Simulation summary

We ran HSE06 hybrid DFT on monoclinic Cu2ZnSiTe4 [No. 7] and found that its calculated band gap is 1.50 eV. In experiments on Cu2ZnSiTe4 (tetragonal, I-42m), the band gap is 1.47 eV. When orthorhombic Ag3AsSe4 [No. 31] is calculated with HSE06 hybrid DFT, the calculated band gap is 0.92 eV. We ran HSE06 hybrid DFT on orthorhombic Cu3PS4 [No. 31] and found that its calculated band gap is 2.48 eV. We ran HSE06 hybrid DFT on triclinic Ba4IrO7 [No. 2] and found that its calculated band gap is 2.18 eV. When tetragonal ScPt5Ge [No. 123] is calculated with r2SCAN meta-GGA, the calculated band gap is 0.00 eV. We ran r2SCAN meta-GGA on monoclinic BaCuN [No. 15] and found that its calculated band gap is 0.00 eV. We ran HSE06 hybrid DFT on tetragonal Cd2SiS4 [No. 82] and found that its calculated band gap is 3.16 eV. We ran HSE06 hybrid DFT on monoclinic Gd2Si2O7 [No. 14] and found that its calculated band gap is 6.43 eV. When rhombohedral Cd3SF4 [No. 166] is calculated with DD-r2SCANH with spin-orbit coupling, the calculated band gap is 3.06 eV. We ran r2SCAN+rVV10 on Li2CaSiS4 [I-42m] and found that its calculated band gap is 3.03 eV. We ran HSE06 hybrid DFT on tetragonal TaMo2O6 [No. 136] and found that its calculated band gap is 0.91 eV. When TlHfO(AsO4) [Pna21] is calculated with HSE06 hybrid DFT, the calculated band gap is 5.12 eV. When Sr3Al2P4 [C2/c] is calculated with HSE06 hybrid DFT, the calculated band gap is 1.97 eV. When triclinic ordered Lu6Zr5Ge0.5Si0.5O21 [No. 1] is calculated with HSE06 hybrid DFT, the calculated band gap is 5.63 eV. When triclinic Cu12Hg5BeIn12S30 [No. 1] is calculated with r2SCANh, the calculated band gap is 0.77 eV. We ran HSE06 hybrid DFT on Ba3Zr2S7 [P21/m] and found that its calculated band gap is 1.48 eV. As measured, Ba3Zr2S7 (P42/mnm) has a band gap of 1.28 eV (single crystal, 295 K, photoluminescence peak).